Simulation summary

When TaTiCo₆Al₄ [Pmm2] ((001) biaxial strain, ε = -1.5%) is calculated with PBE, the volume is 12.3 Å³/atom. We ran optB88-vdW on Pb2Si3C5 [P3m1] and found that its volume is 13.5 Å³/atom. We ran PBE on zinc-blende SiGe ((110) biaxial strain, ε = +1.2%) and found that its volume is 22.5 Å³/atom. We ran PBE+U on Li7Fe4VO12 [C2] and found that its volume is 9.0 Å³/atom. When TiMoRh₃Co₃ [P4̄m2] is calculated with PBEsol, the volume is 12.5 Å³/atom. When LiInO₂ [I4₁/amd] ((001) biaxial strain, ε = -3%) is calculated with r2SCAN+rVV10, the volume is 10.7 Å³/atom. Experiment gives SiC (R3m) a volume of 10.37 Å³/atom (24-layer polytype, diffraction). When 24R-SiC is calculated with PET-OMAD-S (machine-learned potential), the volume is 10.3 Å³/atom. When InGaAlN₃ [Cc] is calculated with PBE, the volume is 12.7 Å³/atom. Experiment gives GaAs (F-43m) a volume of 22.59 Å³/atom (diffraction). We ran LAK on wurtzite GaAs [P63mc] and found that its volume is 23.9 Å³/atom. Experiment gives MnCoP (Pnma) a volume of 11.68 Å³/atom (diffraction). We ran PET-OMat-S (machine-learned potential) on MnCoP [P6̄2m] and found that its volume is 11.3 Å³/atom. We ran GFN1-xTB (tight binding) on TiSi₄C₅ [R3m] and found that its volume is 11.3 Å³/atom. When NbNiAl₂ [I4/mmm] is calculated with PBEsol, the volume is 14.2 Å³/atom.